r2SCAN meta-GGA gives HgMgLi (I4mm) a volume of 18.9 Å³/atom.

r²SCAN+rVV10 gives HfNa2Se3 (R-3) a volume of 23.4 Å³/atom.

r2SCAN meta-GGA gives LaSi (Cmcm) a volume of 25.9 Å³/atom. When LaSi (Pnma) is measured, the volume is 25.16 Å³/atom (diffraction).

r2SCAN meta-GGA predicts that Ag3Y2La (P-3m1) has a volume of 25.2 Å³/atom.

r2SCAN meta-GGA predicts that Sn3Tl5 (Cmcm) has a volume of 32.5 Å³/atom.

r2SCAN meta-GGA gives Cd2La5Sr (P4/mmm) a volume of 34.5 Å³/atom.

r2SCAN meta-GGA predicts that TaSn2YO6 (Fm-3m) has a volume of 14.5 Å³/atom.

r2SCAN meta-GGA gives Nb3ZnNaO9 (R-3) a volume of 12.0 Å³/atom.

r2SCAN meta-GGA gives RhRu2Li (P3m1) a volume of 13.5 Å³/atom.

r²SCAN+rVV10 gives Zn2BiNaTe4 (P-3m1) a volume of 30.6 Å³/atom.

rev-vdW-DF2 gives CsIBr2 (R-3m) a volume of 38.7 Å³/atom.

r2SCAN meta-GGA gives TlCaLi (Pnma) a volume of 25.6 Å³/atom.

r2SCAN meta-GGA predicts that A15 V3Si (Pm-3n) has a volume of 12.8 Å³/atom. Measurements on it find a volume of 13.15 Å³/atom (diffraction).

r²SCANh gives BaVO3F (Pnma) a volume of 16.8 Å³/atom.

r2SCAN meta-GGA predicts that AlTb3Si3O12 (Ia-3) has a volume of 11.2 Å³/atom.

r²SCAN+rVV10 gives Mo3RbO9 (P6/mmm) a volume of 13.7 Å³/atom.

r2SCAN meta-GGA predicts that CaLiSBr (P4/nmm) has a volume of 22.2 Å³/atom.

r2SCAN meta-GGA gives HfRb2P2 (Ibam) a volume of 34.2 Å³/atom.

DFT (PBEsol) predicts that AlNaF4 (C2) has a volume of 13.7 Å³/atom. When AlNaF4 (Cmcm) is measured, the volume is 11.84 Å³/atom (diffraction).

r2SCAN meta-GGA gives Pd4La3 (R-3) a volume of 23.5 Å³/atom.

r2SCAN meta-GGA gives AcB2C2 (I4/mcm) a volume of 12.5 Å³/atom.

r²SCAN+rVV10 predicts that BaCaAs2 (P-62m) has a volume of 31.0 Å³/atom.

r2SCAN meta-GGA gives AcLaO2F2 (P-4m2) a volume of 16.7 Å³/atom.

r2SCAN meta-GGA predicts that GaCd4Cu3 (I4/mcm) has a volume of 16.7 Å³/atom.

r2SCAN meta-GGA gives ZnOs2Ta (Fm-3m) a volume of 14.8 Å³/atom.

r2SCAN meta-GGA gives ordered Mg0.5Zn0.5O (I41/amd) a volume of 9.5 Å³/atom.

r²SCAN+rVV10 predicts that KPbSnH (P3m1) has a volume of 28.5 Å³/atom.

r2SCAN meta-GGA gives Ca3Mg3CuTl2 (P-62m) a volume of 25.8 Å³/atom.

r2SCAN meta-GGA gives OsLuSrH7 (P3m1) a volume of 11.1 Å³/atom.

r2SCAN meta-GGA gives BaNaSe (P4/nmm) a volume of 38.6 Å³/atom.

r2SCAN meta-GGA gives Al2Pt2Ge (P-3m1) a volume of 16.5 Å³/atom.

r2SCAN meta-GGA predicts that InCsF4 (P4/mbm) has a volume of 18.6 Å³/atom.